| Formula | Symmetry | System | measured | Functional | Average volume per atom [Å³/atom] |
|---|---|---|---|---|---|
| CsNaZnS₂ | C2/c, #15 | +3% uniaxial strain along [100] | - | r2SCAN meta-GGA | 26 |
| SrCaPd2Cd4Si2 | C2 | - | - | r2SCAN meta-GGA | 22 |
| Ga₅N₂PBi₂ | R3m, #160 | - | - | PET-MAD-S 1.6 (machine-learned potential) | 20 |
| calcium difluoride | Fm-3m, #225 | -1.5% biaxial strain in the (110) plane | unstrained CaF2 (Fm-3m): volume = 13.59 Å³/atom (diffraction) | DFT (PBEsol) | 13 |
| dicalcium cuprate | Immm, #71 | - | volume = 12.56 Å³/atom (diffraction) | MACE-MPA-0 (machine-learned potential) | 13 |
| Y3Lu3Ta2O14 | C2 | - | - | r2SCAN meta-GGA | 13 |
| RuN₃O₃Cl | P6₃mc, #186 | - | - | r2SCAN+D3(BJ) | 17 |
| Ga4Al3InAs6Sb2 | Cm | -1.2% uniaxial strain along [100] | - | DFT (PBEsol) | 25 |
| CuAgCdSiSe₂Te₂ | C2, #5 | - | - | DFT (PBEsol) | 26 |
| In₇P₂As₄Sb | R3m, #160 | at 4 GPa | - | GFN1-xTB (tight binding) | 27 |
| Ba₂LiAg₃Sn₄ | P-4m2, #115 | - | - | DFT (PBEsol) | 26 |
| Ga2TeSe4 | I4/m | +2% uniaxial strain along [001] | - | r2SCAN meta-GGA | 27 |
| Pt5InGe | P4/mmm | +1.5% biaxial strain in the (001) plane | - | MACE-MPA-0 (machine-learned potential) | 17 |
| Zr₂HgGa | P4/mmm, #123 | - | - | DFT (PBEsol) | 19 |
| RuPN | Pmn2₁, #31 | Pmn21 order | - | r2SCAN meta-GGA | 12 |
| carbon diselenide | R-3c, #167 | - | - | r2SCAN+D3(BJ) | 29 |